{"formula": "ZnSiN2", "sg": "R3m", "case": "biaxially strained by +1.6% in the (0001) plane", "xc": "PBE+D2", "energy relative to the unstrained cell [meV/atom]": 5.943, "mean in-plane stress, positive in tension [GPa]": 6.086}
{"formula": "In5P3As2", "sg": "I-4m2", "xc": "DFT (PBE)", "energy of formation [eV per atom]": -0.2}
{"formula": "Ag5NiSn2", "sg": "Pmm2", "xc": "DFT (PBEsol)", "volume [Å³ per atom]": 17}
{"formula": "Pb2HfTiO6", "sg": "P4/mmm", "xc": "DFT (PBEsol)", "calculated smallest direct gap [eV]": 1.625}
{"formula": "KYHf2Se6", "sg": "Amm2", "xc": "MACE-MPA-0 (machine-learned potential)", "lowest optical phonon at the zone centre (negative if imaginary) [cm⁻¹]": -51.86}
{"formula": "ordered Sc0.5Ga0.5N", "sg": "R-3m", "xc": "DFT (PBE)", "lowest optical phonon at the zone centre (negative if imaginary) [cm⁻¹]": 53.03, "mean electronic relative permittivity": 9.861}
{"formula": "ZrCoBi", "sg": "F-43m", "case": "-0.5% uniaxial strain along [001]", "xc": "DFT (PBEsol)", "remark": "without LO-TO splitting", "top optical phonon [cm⁻¹]": 225}
{"formula": "PbSnTi2O6", "sg": "P4/mmm", "xc": "DFT (PBEsol)", "lowest optical phonon at the zone centre (negative if imaginary) [cm⁻¹]": -172.1}
{"formula": "CsW3Cl9", "sg": "P-3", "case": "-1.6% biaxial strain in the (0001) plane", "xc": "DFT (r2SCAN)", "volume [Å³ per atom]": 27}
{"formula": "La2Mn2O3Se2", "sg": "I4/mmm", "xc": "DFT (PBEsol)", "net moment [μB per atom]": 0.0}
{"formula": "cubic PbTiO3", "xc": "PBE+U", "volume [Å³ per atom]": 13, "lab value": "PbTiO3 (P4mm): volume = 12.68 Å³/atom (298 K, diffraction)"}
{"formula": "LaGaO3", "sg": "Imma", "case": "-0.75% strain applied along the [001] axis", "xc": "MACE-MPA-0+D3(BJ) (machine-learned potential)", "volume [Å³ per atom]": 12, "lab value": "unstrained LaGaO3 (Pnma): volume = 11.78 Å³/atom (diffraction)"}
{"formula": "MoTe2", "case": "freestanding sheet", "xc": "DFT (PBEsol)", "lattice constant a [Å]": 3.491, "mean distance to the nearest neighbour [Å]": 2.706, "height between the outermost atoms [Å]": 3.612}
{"formula": "wurtzite BP", "sg": "P63mc", "xc": "DFT (PBE)", "lowest optical phonon at the zone centre (negative if imaginary) [cm⁻¹]": 215.4, "mean electronic relative permittivity": 9.131, "lab value": "BP (zinc-blende, F-43m): electronic permittivity = 8.2"}
{"formula": "Cs2SnBr3I3", "sg": "R3m", "case": "-1% biaxial strain in the (11-20) plane", "xc": "HSE06@PBE", "calculated band gap [eV]": 1.4, "lab value": "unstrained Cs2SnBr3I3 (cubic, Fm-3m): band gap = 1.43 eV"}
{"formula": "ordered Ta0.5Nb0.5O2", "sg": "Pmmm", "case": "uniaxial strain ∥ [010]: +2.4%, transverse dimensions constant", "xc": "SevenNet-0 (machine-learned potential)", "energy relative to the unstrained cell [meV/atom]": 9.710, "uniaxial stress, positive in tension [GPa]": 10.53}
{"formula": "Ti3Nb3Al2C4", "sg": "P3m1", "xc": "DFT (r2SCAN)", "lattice constant a [Å]": 3.108, "lattice constant c [Å]": 18.77, "density [g/cm³]": 5.546, "mean distance to the nearest neighbour [Å]": 2.261}
{"formula": "zinc-blende CdTe", "case": "biaxially strained by -2% in the (001) plane", "xc": "PBE0", "calculated band gap [eV]": 2.1, "lab value": "unstrained CdTe (F-43m): band gap = 1.44 eV"}
{"formula": "SrNb2C2", "sg": "P2/m", "case": "biaxially strained by +2% in the (010) plane", "xc": "DFT-LDA", "density of states within about 0.2 eV of the Fermi level [states/eV per atom]": 0.648}
{"formula": "Pb2CGe", "sg": "Cm", "case": "biaxially strained by -1% in the (100) plane", "xc": "DFT (PBEsol)", "lattice constant a [Å]": 13.98, "lattice constant b [Å]": 3.585, "lattice constant c [Å]": 11.35, "density [g/cm³]": 8.835, "mean distance to the nearest neighbour [Å]": 2.414, "shortest distance from C to its first shell of neighbours [Å]": 2.235}
{"formula": "ordered Si0.5Ge0.5", "sg": "Pmna", "case": "[100]–[010] shear strain: +1.5%", "xc": "DFT (PBE)", "energy relative to the unstrained cell [meV/atom]": 0.655, "shear stress [GPa]": 0.622}
{"formula": "thiospinel CoNi2S4", "sg": "Fd-3m", "case": "-2% biaxial strain in the (100) plane", "xc": "DFT-LDA", "volume [Å³ per atom]": 13}
{"formula": "BiSbSeTe2", "case": "freestanding sheet", "xc": "rSCAN", "remark": "doubtful", "ionization potential [eV]": 5.5}
{"formula": "Pb2ZrSnO6", "sg": "P4mm", "xc": "DFT (PBE)", "hole mass (harmonic mean over directions) [m_e]": 0.726}
{"formula": "In3AlGa2As6", "sg": "P31m", "xc": "PET-OMAD-S (machine-learned potential)", "bulk modulus [GPa]": 59}
{"formula": "GeCO4", "sg": "P4/nbm", "xc": "DFT (PBE)", "energy of formation [eV per atom]": -0.6}
{"formula": "Ge4SSeTe2", "case": "sheet, +3.2% biaxial strain in its plane", "xc": "DFT (PBE)", "ionization potential [eV]": 4.7}
{"formula": "YGaO3", "sg": "R-3", "case": "R-3 ordering, 43% unlike pairs", "xc": "MACE-MPA-0 (machine-learned potential)", "energy of formation [eV per atom]": -2.7}
{"formula": "cubic LaAlO3", "sg": "Pm-3m", "case": "biaxially strained by -0.5% in the (001) plane", "xc": "DFT (PBE)", "remark": "doubtful", "hole mass (harmonic mean over directions) [m_e]": 0.922}
{"formula": "Hf3Zr2CN4", "sg": "R3m", "xc": "DFT (PBE)", "volume [Å³ per atom]": 12}
{"formula": "Y2Si2O7", "sg": "Fd-3m", "case": "under 6 GPa", "xc": "HSE06@PBE", "calculated band gap [eV]": 7.0}
{"formula": "BaLa2ZrO6", "sg": "P21/c", "case": "-3% strain applied along the [010] axis", "xc": "PET-OMat-S (machine-learned potential)", "volume [Å³ per atom]": 17}